Simulation summary

- SnCdS2 [P4/mmm], V(Sn)[0] defect, 32-atom supercell, elemental reference states: rev-vdW-DF2 (remark: doubtful: it includes the strain energy of another functional's geometry) defect formation enthalpy ΔHf 0.58 eV
- CuRh2W [I4/mmm], (100) slab, 5.8-Å-thick slab: WC electronic DOS in a window of about ±0.2 eV centered on the Fermi energy 1.087 states/eV per atom
- Ca2Ag6Zn [P-3m1], (10-10) surface, 10.1 Å film: HSE12s work function 3.21 eV
- Nb2ZrMgO8 [C2], Mg(Nb)[0] defect (site 1 of 2), 24-atom supercell, elemental reference states: SevenNet-0 (machine-learned potential) defect formation enthalpy ΔHf 6.90 eV
- La4Cu4O4SSe3 [P4mm], neutral Se vacancy (site 2 of 2), 32-atom cell, from the pure elements: PBEsol defect formation enthalpy ΔHf 2.73 eV
- BeTe [P4_2/mnm], Bi(Te) defect, 1/16 substitution: SCAN (remark: doubtful: it includes the strain energy of another functional's geometry) energy of substitution 2.45 eV
- InAg2Y5 [I4/mcm], Hg(In) defect, 1/4 substitution: LDA (remark: doubtful: it includes the strain energy of another functional's geometry) energy of substitution 0.02 eV
- Sn2Ni3Sb [Cmcm]: HSE06 (remark: doubtful: it includes the strain energy of another functional's geometry) ΔHf -0.32 eV/atom
- Al7Co2Fe2 [C2/m]: HSE06 (remark: doubtful: it includes the strain energy of another functional's geometry) ΔHf -0.28 eV/atom
- Al6AgNiTi4 [Imm2], V(Al)[0] defect (site 2 of 6), supercell of 24 atoms: LDA electronic DOS in a window of about ±0.4 eV centered on the Fermi energy 0.824 states/eV per atom, total magnetization of the cell 0.000 Bohr magnetons, largest atomic spin magnetic moment 0.000 Bohr magnetons
- Zn4Cd4S3Se5 [P3m1]: PBEsol bulk modulus 60 GPa
- NbLaNaKO5 [P4/nmm], (100) slab, 5.8-Å-thick slab: HSE12s computed bandgap energy 4.35 eV
- SrB2C2 [P4/mbm], (100) surface, 5.4 Å film: PET-OMat-S (machine-learned potential) E_surf 1.98 J/m^2
- AlGaIn2O6 [P1], O(i)[0] defect, supercell of 30 atoms: PBE0@PBE computed max. energy gap near EF 4.002 eV, computed E_LUMO − E_HOMO 4.002 eV
- GeO2 [I-4]: RS-DDH computed max. energy gap near EF 7.870 eV, computed E_LUMO − E_HOMO 7.870 eV [experiment: GeO2 (rutile, P42/mnm): band gap = 4.68 eV (10 K, optical absorption)]
- Zn2CoTi3 [P4/mmm], (110) slab, 8.5-Å-thick slab: r2SCAN work function 4.25 eV